Simulation summary

Within revPBE, ThSi2-type USi2 is found to have a ΔHf of -0.35 eV/atom. When it is measured, the formation enthalpy is -131 kJ/mol (direct-reaction calorimetry).
Within r2SCAN-L, NaSmP2S6 [P21/c] (remark: 4f levels left out) is found to have a calculated band gap of 2.96 eV.
Within HSEsol, CaBi2 [Cmcm] is found to have a ΔHf of -0.62 eV/atom.
TaMn2 [P6_3/mmc] was studied in vdW-DF3-opt2, where its lattice constant a equals 4.769 angstrom and its unit cell dimension c equals 7.857 angstrom. In the lab, it shows a = 4.852, c = 7.911 Å (MgZn2 type (C14)).
Within RPBE, NaCaB5O6(OH)6·5H2O [P-1] is found to have a calculated direct band gap of 4.97 eV.
Within DFT-LDA, Rh is found to have a second-order elastic constant C33 of 500 GPa, a second-order elastic constant C44 of 220 GPa and a second-order elastic constant C66 of 220 GPa. In experiments on it, the C44 is 184 GPa (single crystal).
Within optB86b-vdW, δ-MoN [P63mc] is found to have a second-order elastic constant C33 of 752 GPa, a second-order elastic constant C44 of 268 GPa and a second-order elastic constant C66 of 178 GPa.
EuIr2Si2 [I4/mmm] was studied in vdW-DF2, where its net spin moment equals 1.37 μ_B/atom.